[DFT (r2SCAN)] Sn4Au4LaSr (space group #99), periodic 1/1 multilayer: calculated density = 9.944 g/cm3, average nearest-neighbor distance = 2.877 angstrom, lattice constant a = 4.685 angstrom, cell parameter along the c axis = 11.33 angstrom, average distance from Sr to its 16 nearest neighbors = 3.638 angstrom, average distance from La to its 16 nearest neighbors = 3.611 angstrom
[PET-OMat-S (machine-learned potential)] caesium manganese bromide (CsMnBr3) (space group #194) (remark: not the ground state): average volume per atom = 35.1 Å3/atom; vs experiment: volume = 32.76 Å³/atom (diffraction)
[hybrid DFT (HSE06)] Al3Ni2CoPtRu (space group #160), periodic 2/2 multilayer (remark: doubtful: it includes the strain energy of another functional's geometry): E_form = -0.71 eV per atom
[DFT-PBEsol] GaCo2Nb (space group #225): lattice constant a = 5.878 angstrom, calculated density = 9.172 g/cm3, average nearest-neighbor distance = 2.545 angstrom, average distance from Ga to its 8 nearest neighbors = 2.545 angstrom; vs experiment: a = 5.95 Å (298 K)
[PET-OMAD-S (machine-learned potential)] GaTa3 (space group #63): average volume per atom = 16.9 Å3/atom
[HSEsol] RuOsN4 (space group #10), periodic 1/1 multilayer: average volume per atom = 8.7 Å3/atom
[hybrid DFT (HSE06)] PtIrSi2 (space group #14), periodic 2/2 multilayer: E_form = -0.90 eV per atom
[rev-vdW-DF2] PtMnSe2S2 (space group #11), periodic 2/2 multilayer: calculated VBM–CBM gap = 0.00 eV